First-principles data

At the PBE+D3(BJ) level, ZnPbI4 (space group P3m1) (biaxial ε∥ = -1.2%, (0001) plane) shows a conduction-band effective mass of 0.44 m0.
Experimentally, unstrained SrTiO3 (Pm-3m) has a volume of 11.85 Å³/atom (diffraction). At the MACE-MPA-0 (machine-learned potential) level, cubic strontium titanium oxide (biaxial ε∥ = -3%, (001) plane) shows a mean atomic volume of 11.8 Å³/atom.